PBE run on CSi₂N₄ (P2₁/m, No. 11) (remark: doubtful: it includes the strain energy of another functional's geometry) finished: formation energy per atom = -0.40 eV atom⁻¹
PBEsol run on MgZn₄O₅ (Cm, No. 8) finished: formation energy per atom = -1.73 eV atom⁻¹
PBEsol run on SnPb₃Si₄C₅Ge₃ (Pm, No. 6) finished: formation energy per atom = 0.65 eV atom⁻¹
SevenNet-l3i5 (machine-learned potential) run on NiZrP₂ (P4/nmm, No. 129) finished: formation energy per atom = -0.97 eV atom⁻¹
PW91 run on In3As2Sb (I-4m2) (remark: doubtful: it includes the strain energy of another functional's geometry) finished: formation energy per atom = -0.18 eV atom⁻¹
MACE-MPA-0 (machine-learned potential) run on Zr6C5N (P-31m) finished: formation energy per atom = -0.91 eV atom⁻¹
r2SCAN run on hexagonal Li3P (P63/mmc) (remark: doubtful: it includes the strain energy of another functional's geometry) finished: formation energy per atom = -0.80 eV atom⁻¹
SevenNet-0 (machine-learned potential) run on In₃Al₂As₄P (Imm2, No. 44) finished: formation energy per atom = -0.34 eV atom⁻¹
PBEsol run on InBNAs (R3m, No. 160) finished: formation energy per atom = -0.13 eV atom⁻¹
PBEsol run on Y₂Sc₃In₃N₈ (Pmm2, No. 25) (remark: doubtful: it includes the strain energy of another functional's geometry) finished: formation energy per atom = -1.14 eV atom⁻¹
r2SCAN run on HgTe (F4̄3m, No. 216) finished: formation energy per atom = -0.19 eV atom⁻¹ [expt.: formation enthalpy -33.9 kJ/mol, or -0.176 eV/atom (298 K)]
PBEsol run on Y₃SbP₂ (Immm, No. 71) finished: formation energy per atom = -1.46 eV atom⁻¹
MACE-MPA-0+D3(BJ) (machine-learned potential) run on Sn₃GeSi₂N₈ (Pm, No. 6) finished: formation energy per atom = -0.34 eV atom⁻¹
rev-vdW-DF2 run on Sc₂InN₃ (Immm, No. 71) (remark: doubtful: it includes the strain energy of another functional's geometry) finished: formation energy per atom = -1.32 eV atom⁻¹
PBE+D3 run on Cd₃HgS₂Se₂ (Cm, No. 8) (remark: doubtful: it includes the strain energy of another functional's geometry) finished: formation energy per atom = -0.57 eV atom⁻¹
LDA run on InAl₂AsSb₂ (P3m1, No. 156) (remark: doubtful: it includes the strain energy of another functional's geometry) finished: formation energy per atom = -0.15 eV atom⁻¹
PBEsol run on delafossite AgInO2 (R-3m) finished: formation energy per atom = -1.11 eV atom⁻¹
LDA run on trigonal LiNbO₃ (remark: doubtful: it includes the strain energy of another functional's geometry) finished: formation energy per atom = -2.98 eV atom⁻¹ [expt.: formation enthalpy -1365.2 kJ/mol (hexagonal, 298 K)]
SevenNet-l3i5 (machine-learned potential) run on Ru4Co3 (R-3m) finished: formation energy per atom = 0.11 eV atom⁻¹
PBE run on TiNbRu₂ (P4/mmm, No. 123) finished: formation energy per atom = -0.48 eV atom⁻¹
PET-OMAD-S (machine-learned potential) run on Sn₃Ge₃Se₃TeS₂ (Amm2, No. 38) finished: formation energy per atom = -0.28 eV atom⁻¹
r2SCAN run on Pb₂SSe (R3̄m, No. 166) (remark: doubtful: it includes the strain energy of another functional's geometry) finished: formation energy per atom = -0.69 eV atom⁻¹
PBEsol run on Pb₆SSe₅ (P2/m, No. 10) (remark: doubtful: it includes the strain energy of another functional's geometry) finished: formation energy per atom = -0.52 eV atom⁻¹
MACE-MPA-0 (machine-learned potential) run on HfTh3Pd12 (P-3m1) finished: formation energy per atom = -0.92 eV atom⁻¹
PBE run on MgInAlO₄ (R3m, No. 160) (remark: doubtful: it includes the strain energy of another functional's geometry) finished: formation energy per atom = -2.38 eV atom⁻¹
PBEsol run on NiSi (Pmmn, No. 59) finished: formation energy per atom = -0.54 eV atom⁻¹ [expt.: NiSi (Pnma): formation enthalpy -86.3 kJ/mol]
MACE-MPA-0 (machine-learned potential) run on spinel CdCr₂Se₄ (Fd3̄m, No. 227) finished: formation energy per atom = -0.57 eV atom⁻¹
AM05 run on GaAl₄As₅ (Imm2, No. 44) (remark: doubtful: it includes the strain energy of another functional's geometry) finished: formation energy per atom = -0.38 eV atom⁻¹
LDA run on Bi₃SbSeTe₅ (Cm, No. 8), two-dimensional structure, 1 layer thick (remark: doubtful: it includes the strain energy of another functional's geometry) finished: formation energy per atom = -0.13 eV atom⁻¹
WC run on CsKAgBiI₄Br₂ (I4̄m2, No. 119) (remark: doubtful: it includes the strain energy of another functional's geometry) finished: formation energy per atom = -1.04 eV atom⁻¹
r²SCAN+D3(BJ) run on Zn₂SiO₄ (Pbam, No. 55) finished: formation energy per atom = -2.13 eV atom⁻¹ [expt.: Zn2SiO4 (R-3): formation enthalpy -1636.7 kJ/mol, or -2.4233 eV/atom (298 K)]
PBEsol run on CoNi (R3̄m, No. 166) finished: formation energy per atom = 0.01 eV atom⁻¹